HSE06 run on CsNa2BS3 (Pmmn, #59) finished: calculated minimum vertical gap between the valence and conduction bands = 3.55 eV, calculated band gap with SOC = 3.47 eV
HSE06 run on C12H13N5O2 (P-1) finished: calculated minimum vertical gap between the valence and conduction bands = 2.77 eV, calculated band gap with SOC = 2.76 eV
HSE06 run on RbNaLiP (R3m, #160) finished: calculated minimum vertical gap between the valence and conduction bands = 0.68 eV, calculated band gap with SOC = 0.62 eV
HSE06 run on Na4CrO5 (I4) finished: calculated minimum vertical gap between the valence and conduction bands = 2.63 eV, calculated band gap with SOC = 2.58 eV
HSE06 run on Na3PaSe4 (Cmmm, #65) finished: calculated minimum vertical gap between the valence and conduction bands = 2.35 eV, calculated band gap with SOC = 2.08 eV, calculated direct gap Eg,dir with spin-orbit coupling included = 2.18 eV
HSE06 run on Y[B(OH)4](SO4)·2H2O (P-1, #2) finished: calculated minimum vertical gap between the valence and conduction bands = 7.66 eV, calculated band gap with SOC = 7.50 eV
HSE06 run on B-type Lu2O3 finished: calculated minimum vertical gap between the valence and conduction bands = 5.74 eV, calculated band gap with SOC = 5.69 eV, calculated direct gap Eg,dir with spin-orbit coupling included = 5.71 eV; vs lab value: Lu2O3 (Ia-3): band gap = 5.5 eV (optical edge); Lu2O3 (cubic, Ia-3): band gap = 5.8 eV
HSE06 run on Cd2SeS (P-4m2, #115) finished: calculated minimum vertical gap between the valence and conduction bands = 1.76 eV, calculated band gap with SOC = 1.69 eV
HSE06 run on Rb2KNi2F7 (I4/mmm, #139) finished: calculated minimum vertical gap between the valence and conduction bands = 6.29 eV
HSE06 run on Cs3CeY3Se8 (R-3m, #166) finished: calculated minimum vertical gap between the valence and conduction bands = 2.02 eV, calculated band gap with SOC = 1.76 eV, calculated direct gap Eg,dir with spin-orbit coupling included = 1.84 eV
HSE06 run on AgGaTeS (Cc, #9) finished: calculated minimum vertical gap between the valence and conduction bands = 1.63 eV, calculated band gap with SOC = 1.56 eV, calculated direct gap Eg,dir with spin-orbit coupling included = 1.56 eV
HSE06 run on NaCu2F6 (C2/m, #12) finished: calculated minimum vertical gap between the valence and conduction bands = 1.01 eV
HSE06 run on Rb2PuSe3 (C2/m, #12) finished: calculated minimum vertical gap between the valence and conduction bands = 1.33 eV
HSE06 run on KTlBe2F8 (C2/m, #12) finished: calculated minimum vertical gap between the valence and conduction bands = 5.21 eV, calculated band gap with SOC = 5.15 eV, calculated direct gap Eg,dir with spin-orbit coupling included = 5.22 eV
r2SCAN run on MgCdSnF6 (P312) finished: calculated minimum vertical gap between the valence and conduction bands = 3.77 eV, calculated band gap with SOC = 3.51 eV
HSE06 run on PbPaBr6 (R-3, #148) finished: calculated minimum vertical gap between the valence and conduction bands = 3.07 eV
HSE06 run on spinel MnSc2S4 finished: calculated minimum vertical gap between the valence and conduction bands = 2.36 eV
HSE06 run on ZnFeGeO4 (P4_122, #91) finished: calculated minimum vertical gap between the valence and conduction bands = 1.70 eV
HSE06 run on LiEuAs (Pnma, #62) finished: calculated minimum vertical gap between the valence and conduction bands = 0.51 eV
HSE06 run on CuZrF6 (P-1, #2) finished: calculated minimum vertical gap between the valence and conduction bands = 4.73 eV
HSE06 run on C13H20O5 (P2_1, #4) finished: calculated minimum vertical gap between the valence and conduction bands = 6.42 eV, calculated band gap with SOC = 6.39 eV
HSE06 run on Ca2ZrMoO6 (P2_1/c, #14) finished: calculated minimum vertical gap between the valence and conduction bands = 1.69 eV
HSE06 run on Cu2TeBr6 (R-3, #148) finished: calculated minimum vertical gap between the valence and conduction bands = 2.40 eV, calculated band gap with SOC = 1.99 eV, calculated direct gap Eg,dir with spin-orbit coupling included = 2.14 eV
HSE06 run on double perovskite Ba2InTaO6 finished: calculated minimum vertical gap between the valence and conduction bands = 5.93 eV, calculated band gap with SOC = 5.84 eV, calculated direct gap Eg,dir with spin-orbit coupling included = 5.84 eV